When AlCuSe4Zn2 (I-42m) is calculated with r2SCAN with spin–orbit coupling, the undoped Seebeck coefficient (a, 900 K) is -667 μV/K and the undoped Seebeck coefficient (c, 900 K) is -648 μV/K. When Be3BrLi4O12P3 (P-43n) (300 K) is calculated with r²SCAN, the lattice thermal conductivity is 10 W/(m K), the isotopically pure lattice thermal conductivity is 10 W/(m K), the lattice thermal conductivity in 100 nm grains is 5.3 W/(m K), the lattice thermal diffusivity is 4.6 mm²/s, the isochoric heat capacity is 2.22 MJ/(m³ K) and the heat capacity weighted anharmonic linewidth percent of frequency is 1.0. When GaHfNi2 (Fm-3m) is calculated with r²SCAN, the resistivity rise at 300 K is 0.34 % per K, the resistivity at 77 K is 12 μΩ cm, the resistivity of 8nm wire along best of three axes at 300 K is 67 μΩ cm, the current weighted mean free path at 300 K is 2.0 nm, the Drude lifetime at 300 K is 4.3 fs and the electronic thermal conductivity by Wiedemann Franz at 300 K is 12 W/(m K). We ran r2SCAN+rVV10 on EuRbS4Si (P2_12_12_1) and found that its mean phonon frequency (Rb) is 66 cm-1, its mean phonon frequency (Eu) is 97 cm-1, its mean phonon frequency (Si) is 384 cm-1 and its mean phonon frequency (S) is 230 cm-1. As measured, AsSiTa (P4/nmm) has a resistivity of 310 μΩ cm (nanostructure, 620 nm, in the basal plane, 300 K, four-terminal resistance) and a resistivity of 398 μΩ cm (nanostructure, 725 nm, 300 K, four-terminal resistance). We ran PBEsol with spin–orbit coupling on AsSiTa (P4/nmm) and found that its resistivity at 300 K (a) is 54 μΩ cm and its resistivity at 300 K (c) is 52 μΩ cm. When FeMg4O5 (P-1) is calculated with r2SCAN+U and HSE06, the highest polar longitudinal frequency is 708 cm-1. We ran r²SCAN on Al5CuS8 (F-43m) and found that its electronic permittivity is 6.12, its ionic permittivity is 4.50, its refractive index is 2.47, its birefringence is 0.000, its reflectance below the gap is 0.180 and its electronic polarisability is 37.1 Å³ per formula unit. When SScSe (P-1) is calculated with r²SCAN (remark: without LO-TO splitting), the highest zone-center phonon frequency is 302 cm⁻¹. We ran HSE06 with spin–orbit coupling on holes in GeO3Ti (I4/m) and found that its highest power factor over relaxation time (with a coefficient of at least 100 microvolt per K, 300 K) is 4.7 ×10¹⁰ W/(m K² s). We ran r2SCAN+U on C2MgO6V (R-3) (600 K) and found that its median free path (heat carriers) is 12 nm, its median speed (heat carriers) is 3.8 km/s and its median lifetime (heat carriers) is 3.0 ps. When CdZn3O4 (Pmn21) is calculated with r²SCAN, the electron Frohlich coupling is 0.582, the electron polaron binding is 38 meV, the electron polaron mass is 0.17 m_e, the hole Frohlich coupling is 1.81, the hole polaron binding is 119 meV and the hole polaron mass is 2.6 m_e. We ran r²SCAN on PPdSr (P6_3/mmc) and found that its highest phonon energy is 38 meV. When electrons in UOF4 (R3m) is calculated with HSE06 with spin–orbit coupling (remark: The electrons are so heavy that they may hop rather than move in bands, which the calculation assumes), the highest power factor over relaxation time (300 K) is 2.0 ×10¹⁰ W/(m K² s), the highest power factor over relaxation time (600 K) is 2.0 ×10¹⁰ W/(m K² s) and the highest power factor over relaxation time (900 K) is 1.9 ×10¹⁰ W/(m K² s). We ran r²SCAN on Be2Se3Zn (Cc) (300 K) and found that its lattice thermal conductivity (a) is 20 W/(m K), its lattice thermal conductivity (b) is 18 W/(m K) and its lattice thermal conductivity (c) is 20 W/(m K). We ran HSE06 with spin–orbit coupling on mobile electrons in Al5N3O3 (Pmm2) and found that its highest power factor over relaxation time (300 K) is 5.5 ×10¹⁰ W/(m K² s), its highest power factor over relaxation time (600 K) is 19 ×10¹⁰ W/(m K² s) and its highest power factor over relaxation time (900 K) is 38 ×10¹⁰ W/(m K² s). We ran r²SCAN on Cr2MnSSe3 (Cm) (600 K) and found that its cubic forces at classical thermal displacements percent of harmonic is 24, its four phonon percent of heat carrying phonons scattering is 11 and its tunnelling percent of conductivity is 9. We ran r²SCAN on ordered Mg0.5Hg0.5S (P-4m2) (remark: signs depend on the cell's orientation) and found that its second-harmonic coefficient (d31) is -18.1 pm/V. We ran r2SCAN and HSE06 on EuAl3(BO3)4 (C2) and found that its largest shear thickness coupling k2 is 18.5 %, its largest clamped film e31f is 2.35 C/m² and its largest harvesting figure is 48.5 GPa. We ran r²SCAN on luzonite-type In0.25Ga0.75N and found that its largest longitudinal e is 0.51 C/m², its largest longitudinal d is 1.9 pC/N, its largest shear d is 3.4 pC/N, its size of hydrostatic d is 0.0 pC/N, its largest longitudinal g is 19.7 mV m/N and its largest thickness coupling k2 is 0.7 %. When gold(I) cyanide (P6mm) (300 K) is calculated with r2SCAN+rVV10, the median speed (heat carriers along the best direction) is 6.9 km/s and the median lifetime (heat carriers along the best direction) is 3.3 ps. We ran r²SCAN on InLa2O6Y (P2_1/c) and found that its highest phonon frequency is 612 cm-1, its mean phonon frequency is 279 cm-1, its Debye temperature of the mean phonon frequency is 536 K, its widest phonon gap is 39 cm-1, its zero point energy is 52.0 meV/atom and its isochoric specific heat at 298 K is 0.362 J/(g K). We ran r²SCAN on CeHf7O16 (P1) (300 K) and found that its lattice thermal conductivity is 5.9 W/(m K), its isotopically pure lattice thermal conductivity is 5.9 W/(m K), its lattice thermal conductivity in 100 nm grains is 3.8 W/(m K), its lattice thermal diffusivity is 2.1 mm²/s, its isochoric heat capacity is 2.77 MJ/(m³ K) and its heat capacity weighted anharmonic linewidth percent of frequency is 2.1. When mobile electrons in B12H18N2Na2 (P-3m1) is calculated with HSE06 with spin–orbit coupling, the Seebeck coefficient at 900 K (doping 1e+18 per cm³) is -544 μV/K, the Seebeck coefficient at 900 K (doping 1e+19 per cm³) is -348 μV/K and the Seebeck coefficient at 900 K (doping 1e+20 per cm³) is -164 μV/K. When TbPO4 (I41/amd) (at 300 K) is calculated with r²SCAN, the cubic forces at classical thermal displacements percent of harmonic is 13, the four phonon percent of heat carrying phonons scattering is 5 and the tunnelling percent of conductivity is 1.